crystal, symmetry, system, measured, functional, remark, result
cobalt metal (Co), "Fm3̄m, No. 225", -, saturation moment per atom 1.751 μB (β), SCAN, -, net magnetization 1.78 μ_B/atom
Ge2Sb2Te5, Cm, +1% uniaxial strain along [001], unstrained Ge2Sb2Te5 (amorphous): optical gap 0.7 eV (approximate), PBE, -, computed energy band gap 0.00 eV
Al₃P₂As, "P3m1, No. 156", "under biaxial strain of +2.25% in the (101̄0) plane, other dimensions fixed", -, GFN1-xTB (tight binding), -, total energy per atom referenced to zero strain 10.30 meV per atom; average in-plane stress (tensile positive) 3.182 GPa
SnGe₃Te₄, "R3m, No. 160", -, -, PET-OMat-S (machine-learned potential), -, formation energy per atom -0.14 eV atom⁻¹
Cd2CrO4, I4/mmm, at 15 GPa, -, PBE, -, volume per atom 11.0 Å³ per atom
TaNb₃S₈, "P2/m, No. 10", "under biaxial strain of +2% in the (001) plane, other dimensions fixed", -, GFN1-xTB (tight binding), -, electronic density of states near the Fermi level (within about 0.4 eV) 0.956 states/eV per atom
wurtzite silver monobromide, -, -, "AgBr (Fm-3m): shear modulus 8.8 GPa, Young's modulus 25.3 GPa", GFN1-xTB (tight binding), -, GH 5.71 GPa; Young's modulus (Voigt–Reuss–Hill average) 16.30 GPa; elastic stiffness constant C11 44.48 GPa; elastic stiffness constant C12 33.63 GPa; elastic stiffness constant C13 32.42 GPa
aluminium nitride (AlN), -, two-dimensional (2D) nanosheet, -, PBE+D3, -, EA 2.42 eV
boron monophosphide (BP), -, two-dimensional (2D) nanosheet, -, HSE06, -, EA 4.06 eV
RuIr, "Pm3̄m, No. 221", -, -, PBE, doubtful, net magnetization 0.89 μ_B/atom
WTiO₄, "Cmmm, No. 65", biaxially strained by -3% in the (100) plane, -, SevenNet-0 (machine-learned potential), doubtful: it relaxed to a cell whose proportions differ from the given one's by over 8%, total energy per atom referenced to zero strain 30.39 meV per atom; average in-plane stress (tensile positive) -14.74 GPa
Ta2NbN3, P-6, -, -, LDA, -, computed energy band gap 0.00 eV
CuPt-ordered In₂PAs, -, -, -, PET-OMAD-S (machine-learned potential), -, volume per atom 26.8 Å³ per atom
Mg₄P₂Se, "P4/mmm, No. 123", -, -, PET-OMat-S (machine-learned potential), -, volume per atom 21.8 Å³ per atom
CdZnW₂O₈, "P2, No. 3", biaxially strained by -3% in the (001) plane, -, MACE-MPA-0 (machine-learned potential), -, volume per atom 12.1 Å³ per atom
SnSi₆Ge₇, "C2, No. 5", biaxially strained by +0.5% in the (100) plane, -, PBEsol, -, distance from silicon to the furthest atom in its first coordination sphere 2.427 Å; lattice strain perpendicular to the (100) planes -0.348 %
BaZr₃O₆, "P4/mmm, No. 123", -, -, MACE-MPA-0 (machine-learned potential), without LO-TO splitting, maximum zone-center phonon frequency (no LO-TO splitting) 734 1/cm
WMo₂S₆, -, "two-dimensional (2D) nanosheet, +2.4% in-plane biaxial strain", -, RPBE+SOC, -, me* 0.36 m_e
Cd3Hg2S4Se, R3m, -, -, revPBE+D3(BJ), -, GH 12.38 GPa; Young's modulus (Voigt–Reuss–Hill average) 34.63 GPa; elastic stiffness constant C11 79.14 GPa; elastic stiffness constant C12 48.46 GPa; elastic stiffness constant C13 43.02 GPa
wurtzite mercury(II) selenide, -, -, "HgSe (F-43m): highest zone-centre phonon 133 cm⁻¹ (90 K, Raman scattering)", PET-MAD-S 1.6 (machine-learned potential), without LO-TO splitting, maximum zone-center phonon frequency (no LO-TO splitting) 178 1/cm
PdAu, R-3m, -, -, PBEsol, -, cell length a 2.830 Å; lattice constant c 13.77 Å; mass density 15.82 g/cm³; avg. NN distance rNN 2.818 Å; distance from gold to the closest atom in its first coordination shell 2.818 Å; distance from gold to the furthest atom in its first coordination sphere 2.830 Å
Al2AsSb, P-4m2, -, -, revPBE, -, "elastic stiffness constant C33 86.08 GPa; elastic stiffness constant C44 41.76 GPa; Poisson's ratio (Voigt–Reuss–Hill average) 0.247; hardness (Vickers, empirical estimate) 5.034 GPa; longitudinal sound speed in the polycrystalline material 5.088 km s⁻¹; transverse wave speed cT in a polycrystalline solid 2.950 km s⁻¹"
C15 ThRu₂, -, biaxially strained by +2% in the (001) plane, -, r2SCAN, "doubtful: the average over energy may be far from the value at the Fermi level itself, and can even change the other way", electronic density of states near the Fermi level (within about 0.2 eV) 1.161 states/eV per atom
HfTiGe₂O₈, "I4̄m2, No. 119", -, -, LDA, -, computed Eg^dir 3.156 eV
BaSr₂O₃, "P3̄m1, No. 164", "-3% strain along [0001], no Poisson relaxation", -, RPBE, -, total energy per atom referenced to zero strain 7.683 meV per atom; longitudinal stress in uniaxial tension (+) or compression (−) -4.236 GPa
cadmium zirconate (CdZrO₃), "R3c, No. 161", biaxially strained by +1% in the (101̄0) plane, -, PBEsol, -, lattice constant c 14.65 Å; mass density 6.409 g/cm³; avg. NN distance rNN 2.093 Å; distance from zirconium to the closest atom in its first coordination shell 2.057 Å; distance from zirconium to the furthest atom in its first coordination sphere 2.178 Å; lattice strain perpendicular to the (101̄0) planes -0.949 %
SrPbTi₂O₆, "P4/mmm, No. 123", -, -, PBEsol, -, me* 0.63 m_e
K₂Br₃, "R3̄c, No. 167", -, -, r2SCAN, -, computed energy band gap 0.00 eV
ScInAl₂N₄, "Aem2, No. 39", -, -, TPSS, doubtful: it includes the strain energy of another functional's geometry, total energy with respect to the I4̄-ordered phase 5.205 meV per atom
hexagonal close-packed palladium, -, -, -, r2SCAN, "doubtful: the average over energy may be far from the value at the Fermi level itself, and can even change the other way", electronic density of states near the Fermi level (within about 0.2 eV) 2.200 states/eV per atom
SiC, P-6m2, -, "SiC (phase not stated): formation enthalpy -65.3 kJ/mol (298 K, marked uncertain)", PBE, -, formation energy per atom 1.03 eV atom⁻¹
ZrSe2, P-3m1, -2% uniaxial strain along [1-100], -, MACE-MPA-0+D3(BJ) (machine-learned potential), without LO-TO splitting, maximum zone-center phonon frequency (no LO-TO splitting) 231 1/cm